Relaxed structures from a DFT study of H on Si's site in Si (Fd-3m)

They can include metastable forms and reference structures, such as a clean host or a free molecule. Learned potentials proposed many of the starting structures, and made any amorphous part.

A periodic cell (HSi53, charge +1), relaxed in r2SCAN with forces of up to 0.41 eV/Å left:
54
Lattice="8.1665 -8.1665 0 8.1665 0 8.1665 0 -8.1665 8.1665" pbc="T T T"
Si 7.362 -6.089 2.147
Si 4.764 -3.401 2.074
Si 2.094 -0.811 2.163
Si 8.796 -10.246 3.429
Si 6.086 -7.534 3.429
Si 3.393 -4.773 3.4
Si 7.466 -8.865 4.79
Si 4.759 -6.112 4.767
Si 10.192 -6.139 4.775
Si 2.054 -3.409 4.769
Si 7.469 -3.392 4.779
Si 4.773 -0.698 4.78
Si 8.842 -12.924 6.111
Si 6.105 -10.229 6.141
Si 11.565 -10.207 6.133
Si 3.412 -7.488 6.109
Si 8.833 -7.499 6.132
Si 6.125 -4.766 6.132
Si 2.093 -6.077 7.427
Si 7.493 -11.571 7.482
Si 10.199 -8.852 7.486
Si 4.763 -8.839 7.481
Si 7.48 -6.132 7.485
Si 12.902 -6.136 7.488
Si 4.755 -3.411 7.48
Si 10.195 -3.428 7.488
Si 7.427 -0.731 7.525
H 9.384 -15.122 8.22
Si 6.12 -12.942 8.814
Si 3.391 -10.211 8.812
Si 8.841 -10.211 8.85
Si 6.123 -7.492 8.85
Si 11.567 -12.932 8.851
Si 14.261 -10.236 8.878
Si 11.554 -7.497 8.857
Si 8.834 -4.777 8.856
Si 10.2 -11.573 10.195
Si 12.892 -8.869 10.217
Si 7.492 -8.841 10.202
Si 4.761 -6.132 10.196
Si 10.198 -6.133 10.207
Si 7.461 -3.439 10.216
Si 11.56 -15.633 11.568
Si 14.267 -12.951 11.586
Si 8.864 -12.946 11.562
Si 6.138 -10.194 11.57
Si 11.547 -10.232 11.586
Si 8.844 -7.489 11.577
Si 12.916 -11.583 12.937
Si 10.206 -8.845 12.929
Si 7.486 -6.128 12.93
Si 14.31 -15.632 14.326
Si 11.555 -12.943 14.293
Si 8.868 -10.183 14.329

A periodic cell (HSi53, charge +1), relaxed in r2SCAN with forces of up to 0.29 eV/Å left:
54
Lattice="8.1665 -8.1665 0 8.1665 0 8.1665 0 -8.1665 8.1665" pbc="T T T"
Si 4.751 -3.415 2.089
Si 7.389 -5.995 2.208
Si 2.166 -0.763 2.196
Si 8.818 -10.214 3.429
Si 6.114 -7.516 3.433
Si 3.38 -4.788 3.422
Si 7.486 -8.847 4.798
Si 4.74 -6.115 4.803
Si 10.213 -6.12 4.802
Si 2.051 -3.429 4.802
Si 7.466 -3.401 4.782
Si 4.762 -0.701 4.779
Si 6.121 -10.213 6.146
Si 11.563 -10.211 6.146
Si 8.848 -7.486 6.148
Si 6.122 -4.768 6.147
Si 8.817 -12.966 6.174
Si 3.372 -7.515 6.171
Si 7.457 -0.701 7.429
Si 7.488 -11.559 7.504
Si 4.776 -8.846 7.503
Si 10.206 -8.849 7.5
Si 2.071 -6.103 7.525
Si 7.485 -6.127 7.499
Si 12.919 -6.14 7.495
Si 4.779 -3.386 7.496
Si 10.195 -3.413 7.494
H 0.222 -7.939 8.125
Si 6.124 -12.94 8.831
Si 3.394 -10.208 8.832
Si 11.585 -12.915 8.866
Si 8.848 -10.206 8.867
Si 14.312 -10.188 8.861
Si 6.129 -7.485 8.867
Si 11.562 -7.49 8.865
Si 8.842 -4.767 8.863
Si 10.225 -11.547 10.216
Si 7.487 -8.848 10.217
Si 12.93 -8.846 10.209
Si 4.786 -6.109 10.216
Si 10.195 -6.135 10.213
Si 7.486 -3.402 10.21
Si 11.598 -15.609 11.605
Si 8.891 -12.901 11.604
Si 14.299 -12.916 11.589
Si 6.126 -10.207 11.577
Si 11.583 -10.2 11.59
Si 8.842 -7.491 11.583
Si 12.933 -11.567 12.944
Si 10.203 -8.851 12.933
Si 7.481 -6.13 12.932
Si 14.274 -15.646 14.282
Si 11.578 -12.923 14.315
Si 8.853 -10.221 14.287

A periodic cell (HSi53, charge -2, net moment 1 μB), relaxed in r2SCAN with forces of up to 0.14 eV/Å left:
54
Lattice="8.1665 -8.1665 0 8.1665 0 8.1665 0 -8.1665 8.1665" pbc="T T T"
Si 7.628 -6.24 1.949
Si 1.928 -0.538 1.948
Si 4.76 -3.406 2.044
Si 8.9 -10.165 3.397
Si 6.167 -7.431 3.398
Si 3.407 -4.759 3.436
Si 7.495 -8.837 4.758
Si 4.756 -6.138 4.797
Si 10.216 -6.117 4.765
Si 2.029 -3.41 4.798
Si 7.488 -3.414 4.775
Si 4.752 -0.677 4.774
Si 6.137 -10.195 6.139
Si 8.852 -7.479 6.14
Si 8.886 -12.972 6.196
Si 11.578 -10.218 6.153
Si 3.36 -7.445 6.194
Si 6.114 -4.756 6.152
Si 7.492 -11.577 7.49
Si 4.754 -8.84 7.489
Si 10.212 -8.843 7.503
Si 7.488 -6.12 7.504
Si 12.949 -6.119 7.487
Si 4.766 -3.4 7.537
Si 10.213 -3.386 7.489
Si 7.577 -0.591 7.545
Si 1.873 -6.294 7.685
H 0.578 -7.588 7.795
Si 11.521 -12.977 8.829
Si 14.341 -10.157 8.84
Si 6.173 -12.97 8.877
Si 3.363 -10.16 8.876
Si 8.849 -10.213 8.87
Si 6.119 -7.483 8.87
Si 11.584 -7.479 8.865
Si 8.853 -4.751 8.867
Si 10.218 -11.58 10.224
Si 7.488 -8.844 10.227
Si 12.963 -8.828 10.226
Si 4.752 -6.115 10.223
Si 10.214 -6.121 10.225
Si 7.503 -3.369 10.224
Si 11.542 -15.677 11.559
Si 8.823 -12.959 11.559
Si 14.304 -12.92 11.575
Si 6.118 -10.214 11.588
Si 11.58 -10.195 11.576
Si 8.85 -7.481 11.601
Si 12.942 -11.559 12.938
Si 10.223 -8.843 12.957
Si 7.488 -6.11 12.958
Si 14.299 -15.675 14.309
Si 11.576 -12.923 14.305
Si 8.827 -10.201 14.308

A periodic cell (HSi53, net moment 1 μB), relaxed in r2SCAN with forces of up to 0.11 eV/Å left:
54
Lattice="8.1665 -8.1665 0 8.1665 0 8.1665 0 -8.1665 8.1665" pbc="T T T"
Si 7.528 -6.157 2.119
Si 4.749 -3.417 2.064
Si 2.013 -0.635 2.117
Si 8.842 -10.197 3.442
Si 6.133 -7.489 3.444
Si 3.391 -4.775 3.435
Si 7.478 -8.854 4.811
Si 4.743 -6.131 4.807
Si 10.221 -6.111 4.81
Si 2.036 -3.425 4.809
Si 7.471 -3.425 4.763
Si 4.739 -0.696 4.763
Si 8.839 -12.968 6.177
Si 6.119 -10.215 6.173
Si 11.568 -10.217 6.152
Si 3.369 -7.49 6.174
Si 8.849 -7.483 6.156
Si 6.115 -4.763 6.151
Si 7.476 -0.687 7.403
Si 7.489 -11.582 7.514
Si 10.209 -8.85 7.509
Si 4.752 -8.844 7.512
Si 7.482 -6.122 7.508
Si 12.941 -6.138 7.5
Si 4.786 -3.38 7.52
Si 10.195 -3.391 7.501
Si 2.024 -6.148 7.564
H 0.278 -7.882 8.011
Si 6.171 -12.987 8.866
Si 11.573 -12.926 8.858
Si 3.347 -10.161 8.866
Si 8.849 -10.215 8.874
Si 14.335 -10.163 8.863
Si 6.119 -7.483 8.874
Si 11.573 -7.487 8.871
Si 8.845 -4.758 8.871
Si 10.221 -11.568 10.227
Si 7.483 -8.85 10.222
Si 12.948 -8.835 10.226
Si 4.767 -6.111 10.227
Si 10.205 -6.127 10.223
Si 7.497 -3.383 10.225
Si 11.56 -15.631 11.591
Si 8.868 -12.94 11.59
Si 14.299 -12.915 11.586
Si 6.116 -10.217 11.578
Si 11.583 -10.201 11.586
Si 8.843 -7.489 11.588
Si 10.209 -8.85 12.941
Si 7.481 -6.124 12.94
Si 12.936 -11.563 12.952
Si 14.259 -15.662 14.264
Si 11.583 -12.917 14.335
Si 8.839 -10.237 14.266
